Simulation summary

compound; space group; case; theory; remark; result; experiment
AuIn4AlTe8; P-42m, No. 111; -; HSE06; -; calculated band gap 1.0 eV; -
KLiTlSb; R3m, No. 160; -; WC; -; volume per atom 31 Å3/atom; -
Ca2RhAl3; R-3m, No. 166; -; r2SCAN; -; "theoretical density 3.731 g/cm^3; mean nearest-neighbor separation 2.892 angstrom; unit cell dimension a 5.509 angstrom; unit-cell parameter c 13.41 angstrom; mean distance between the rhodium site and the 6 closest atoms 2.743 angstrom"; -
MgAs2O6; P-31m, No. 162; -; PBEsol; -; "C33 182.5 GPa; C44 56.51 GPa; polycrystalline Poisson's ratio ν (Hill average) 0.257; polycrystalline longitudinal elastic wave velocity vl 7.114 km s⁻¹; isotropic aggregate VS 4.071 km s⁻¹; Debye temperature from elastic constants 623.8 K"; -
Hf2Mn3Fe; R-3m, No. 166; -1% [0001] uniaxial strain; PBEsol; -; "unit cell dimension a 4.840 angstrom; unit-cell parameter c 11.98 angstrom; theoretical density 11.84 g/cm^3; mean nearest-neighbor separation 2.563 angstrom; shortest bond length from Mn to its first coordination sphere 2.420 angstrom; maximum first-shell Mn–neighbour separation r_max 2.437 angstrom"; -
ordered Sr1.5Ca0.5Mg3Ga; R3m, No. 160; -; PET-OMat-S (machine-learned potential); -; volume per atom 28 Å3/atom; -
Ba2SrAs2; P-3m1; +0.75% biaxial strain in the (0001) plane; HSE06; -; strain component in the direction normal to (0001) -0.804 %; -
AsOF; R-3m; -; r2SCAN; -; volume per atom 13 Å3/atom; -
Y2La2O; P4/mmm; on the lattice of Y2Sc2O; r2SCAN; -; bulk resistivity × MFP, c direction 11.96 10⁻¹⁶ Ω m²; -
Li5BiF8; C2/m; -; HSE12s+SOC; -; calculated lowest direct bandgap 5.733 eV; -
TaPt2; Immm, No. 71; -; PBEsol; -; "DOS near EF (about ±0.2 eV) 0.503 states/eV per atom; mean magnitude of the group velocity on the Fermi surface 6.282 10⁵ m/s; Hill shear modulus 122.4 GPa; VRH Young's modulus 321.2 GPa; polycrystalline Poisson's ratio ν (Hill average) 0.312; polycrystalline longitudinal elastic wave velocity vl 4.693 km s⁻¹"; -
Si2CGe; Fmm2; -; PBEsol; -; "isotropic aggregate VS 4.246 km s⁻¹; Debye temperature from elastic constants 554.3 K"; -
ZnIn2Se4 (zinc indium selenide); Fd-3m, No. 227; -; PBEsol; -; calculated lowest direct bandgap 0.281 eV; ZnIn2Se4 (phase not stated): smallest direct gap 2.0 eV
Ti4IrAg; P4/mmm, No. 123; -; LDA (VWN); -; DOS near EF (about ±0.2 eV) 0.555 states/eV per atom; -
Ni2Sn; P4/nmm, No. 129; -; MACE-MPA-0 (machine-learned potential); -; heat of formation -0.1 eV atom⁻¹; -
ZnTe (zinc telluride); P6422, No. 181; -; mBEEF; -; calculated band gap 0.9 eV; ZnTe (F-43m): band gap 2.39 eV (2 K)
MgScZn4; Pmmm; -; PBEsol; without LO-TO splitting; highest-frequency Γ mode without LO–TO splitting 247 cm⁻¹; -
BaTiN2; I-42d, No. 122; pressure: 10 GPa; DD-r²SCANH; -; calculated band gap 3.0 eV; -
Cd7S2Se2Te3; R3m; -; r2SCAN; -; harmonic mean of the directional hole effective masses 0.281 mₑ; -
A15 V3Ir; -; +1.5% [001] uniaxial strain; r2SCAN; -; volume per atom 14 Å3/atom; unstrained V3Ir (Pm-3n): volume 13.70 Å³/atom (diffraction)
CdPSeS2; C2/m, No. 12; -; r²SCAN+D4; -; volume per atom 24 Å3/atom; -
MgPt2In; P4/mmm, No. 123; -; PET-OMat-S (machine-learned potential); -; "Hill shear modulus 50.98 GPa; VRH Young's modulus 135.8 GPa; C11 184.1 GPa; C12 94.11 GPa; C13 117.1 GPa; C33 188.6 GPa"; -
C49 hafnium disilicide; Cmcm, No. 63; (010) plane strained biaxially by +1%; PET-OMat-S (machine-learned potential); without LO-TO splitting; highest-frequency Γ mode without LO–TO splitting 407 cm⁻¹; -
Ga2Te5 (digallium pentatelluride); I4/m, No. 87; (001) plane strained biaxially by +1.2%; DD-PBE0; -; calculated lowest direct bandgap 1.535 eV; Ga2Te5 (I4/m): smallest direct gap 1.36 eV (film, optical absorption corrected for scattering)
ordered Sn0.25Si0.25Ge0.5; Pm, No. 6; +2% [010] uniaxial strain; r2SCAN; -; "DOS near EF (about ±0.2 eV) 0.024 states/eV per atom; E(ε) − E(0) 3.409 meV per atom; uniaxial stress (tension positive) 2.139 GPa"; -
BaSnWO6; P312, No. 149; -; MS1; -; heat of formation -2.3 eV atom⁻¹; -
cubic perovskite cesium calcium chloride; Pm-3m, No. 221; -; LDA; -; volume per atom 29 Å3/atom; -
ordered MnIn0.5Ga0.5; P4/mmm, No. 123; keeping the Ti2InGa lattice; r²SCAN+SOC; -; "DOS near EF (about ±0.2 eV) 0.681 states/eV per atom; maximum local spin moment 3.820 Bohr magnetons; highest atom-resolved orbital moment mL in absolute value 0.008 Bohr magnetons"; -
Cs2TeBr6 (cesium tellurium bromide); I4/mmm, No. 139; -; PBEsol; -; calculated lowest direct bandgap 2.186 eV; -
ordered Zr0.5Ti0.5VSi; P4mm, No. 99; keeping the ZrTiTa2Si2 lattice; r2SCAN; -; DOS near EF (about ±0.2 eV) 0.574 states/eV per atom; -
Ru7Rh; Fmm2, No. 42; -; MACE-MPA-0 (machine-learned potential); -; heat of formation 0.0 eV atom⁻¹; -
ScRuNiAl; F-43m, No. 216; -; GAM; -; "DOS near EF (about ±0.2 eV) 0.317 states/eV per atom; mean magnitude of the group velocity on the Fermi surface 3.532 10⁵ m/s"; -